DFT-HSE06 predicts that LaPd in P6_3/mmc has a near-Fermi-level density of states (DOS, window half-width ≈ 0.2 eV) of 0.575 states/eV per atom and an average v_F of 5.296 10⁵ m/s.
vdW-DF2 predicts that YAu3B2 in P6/mmm has a volume per atom of 17.3 A^3/atom.
r2SCAN+D3(BJ) gives C12H6Se6 in C2/c (P = 8 GPa) a calculated lowest direct band-gap energy E_dir of 0.639 eV.
DFT-PBEsol gives CaCuAs in P6_3/mmc a density ρ of 5.098 g/cm^3, a mean nearest-neighbor separation of 2.623 Å, an a-axis lattice constant of 4.137 Å, a c lattice constant of 7.846 Å and an average nearest-neighbor distance at the 3-coordinate Cu site of 2.389 Å. Experiment gives it a = 4.184 Å (X-ray diffraction).